Crystal & Symmetry & lab value & Theory & Remark & Result \\
\hline
delta′-Al$_{3}$Li & - & - & DFT (PBEsol) & - & G (polycrystalline average) 45.5 GPa; Young's modulus (isotropic average) 111 GPa; isotropic Poisson's ratio 0.224; c$_{11}$ 136 GPa; c$_{12}$ 32.9 GPa; c$_{13}$ 32.9 GPa \\
rhombohedral cesium germanium chloride & - & - & BLYP & it relaxed far from the starting structure & lattice constant a 7.797 Å; c-axis lattice parameter 11.372 Å \\
calcite-type GaBO3 & R-3c & a = 4.571, c = 14.192 Å (single crystal, 293 K, single-crystal X-ray diffraction) & revPBE+D3 & - & lattice constant a 4.621 Å; c-axis lattice parameter 14.308 Å \\
wolframite indium tantalate & P2/c, no. 13 & a = 4.826, b = 5.775, c = 5.155 Å (wolframite, powder XRD, on the paper's own axes) & AM05 & - & lattice constant a 4.839 Å; lattice parameter b 5.813 Å; c-axis lattice parameter 5.166 Å; unit cell parameter beta 91.27 ° \\
D019 yttrium trialuminide & - & - & BLYP & - & volume 21 Å³/atom \\
GdNO$_{5}$H$_{2}$ & P2$_{1}$, no. 4 & volume = 10.11 Å³/atom (296 K, diffraction) & rVV10 & - & volume 10 Å³/atom \\
Mn2O3 & Pbca & ordered moment = 3.3 μB (for Mn, 2 K, neutron powder diffraction) & DFT (PBEsol) & - & local spin moment on Mn 3.20 Bohr magnetons \\
sodium metasilicate (Na$_{2}$SiO$_{3}$) & Cmc2$_{1}$, no. 36 & a = 10.43, b = 6.02, c = 4.81 Å (diffraction, on the paper's own axes) & revTPSS & - & lattice constant a 10.603 Å; lattice parameter b 6.130 Å; c-axis lattice parameter 4.838 Å \\